compound & symmetry & system & method & result & experiment \\
\hline
YScInN3 & C2/m & - & r2SCAN meta-GGA & minimum first-shell distance around Sc 2.246 Å; largest Sc–ligand distance in the first coordination shell 2.375 Å & - \\
tausonite (strontium titanate) & - & external pressure of 4.5 GPa & rSCAN & atomic volume 11.7 Å³/atom & SrTiO3 (Pm-3m) at ambient pressure: volume 11.91 Å³/atom (diffraction) \\